DFT results

Formula, Space group, System, Method, Remark, Result, measured
SnGe4Si, Cm, "(010) surface plane, hydrogen-terminated film, 8.2 Å thick", PBEsol+D3, -, electron affinity χ 3.27 eV, -
In4GaAs3Sb2, Cm, -, N12-SX, -, computed minimum vertical band gap 0.182 eV, -
Mg3CdSeTe3, Amm2, -, HSE06, -, ΔE_f -0.98 eV per atom, -
Rb5H3Cl2, C2/m, -, HSE06, -, computed largest E_g near the Fermi energy 4.114 eV; computed HOMO-LUMO energy gap ΔE_HL 4.114 eV, -
InGaNSb, Pmn2_1, "(100) surface plane, 7.6-Å-thick slab", HISS, -, computed bandgap energy 1.70 eV, -
tetragonal scheelite BiVO4, I41/a, "(101) surface, 4.7 Å film", PBEsol+U, -, valence band maximum below the vacuum level 6.50 eV, -
Ta2Nb4CN5, P-6m2, "neutral Nb-on-Ta antisite, 48-atom cell, from the pure elements", HSE06, doubtful: it includes the strain energy of another functional's geometry, formation enthalpy 0.03 eV, -
Sr5In3, Fmmm, -, PBEsol, -, electronic DOS in a window of about ±0.4 eV centered on the Fermi energy 1.098 states/eV per atom, -
In2Ga4P5Sb, Cm, "neutral vacant In site (next to 4 P), 36-atom cell, μ_i = μ_i(pure element)", PBEsol, -, formation enthalpy 3.54 eV, -
Ca3Cu4Ga4, I-43m, "Pt at the Cu position, on 1 of 16 sublattice sites", HSE12, -, electronic DOS in a window of about ±0.4 eV centered on the Fermi energy 0.347 states/eV per atom, -
Sr4Ca3, I4/mmm, "(110) surface plane, 9.7-Å-thick slab", PBEsol, -, computed bandgap energy 0.00 eV, -
V3B2, P4/mbm, "Li substituting for V (12-fold site), 1 in 18", r2SCAN, -, ΔE_sub 2.21 eV, -
TiAl3N4, I4/mmm, "(100) surface plane, 10.3-Å-thick slab", HSE06, -, computed bandgap energy 0.00 eV, -
BaSrO2, Cmmm, -, AM05, -, ΔE_f -2.63 eV per atom, -
CuIn2AsS2, I-4m2, "Cl at the S position, on 1 of 10 sublattice sites", r²SCAN+D4, -, ΔE_sub 0.59 eV, -
Sc4Pt2AgZn, R-3m, -, PBEsol, -, electronic DOS in a window of about ±0.4 eV centered on the Fermi energy 0.687 states/eV per atom, -
Al2SeSTe, Cc, -, PET-OMAD-S+D3(BJ) (machine-learned potential), -, B_0 30 GPa, -
PbHgZn2Te4, Pmm2, "neutral vacant Te site (next to 2 Hg and 2 Zn), 32-atom host supercell", r2SCAN, -, computed largest E_g near the Fermi energy 0.512 eV; computed HOMO-LUMO energy gap ΔE_HL 0.512 eV, -
Ga6N5As, Cm, "neutral vacant N site (site 3 of 5), 24-atom cell, μ_i = μ_i(pure element)", PBEsol, -, formation enthalpy 2.77 eV, -
Ru2Co, P-3m1, "(0001) surface plane, 18.9-Å-thick slab", MS-B86bl, "doubtful: the run may have ended in a false, metastable or unconverged electronic or spin state", electronic DOS in a window of about ±0.2 eV centered on the Fermi energy 1.407 states/eV per atom; spin polarization near the Fermi level 4.24 %, -
Al2CO (aluminum monoxycarbide), I-42d, "S at the O position, on 1 of 8 sublattice sites", r2SCAN, -, ΔE_sub 4.33 eV, -
BeCd3S4, I-42m, "(100) surface plane, 11.2-Å-thick slab", PBEsol, -, electron affinity χ 5.33 eV, -
LuSc3H4O4Se4, Cm, -, AM05, -, computed bandgap energy 1.41 eV, -
Ruddlesden-Popper Sr2TiO4, I4/mmm, -, HSE06, -, computed bandgap energy 3.57 eV, "band gap = 3.5 eV (powder, UV-Vis against BaSO4)"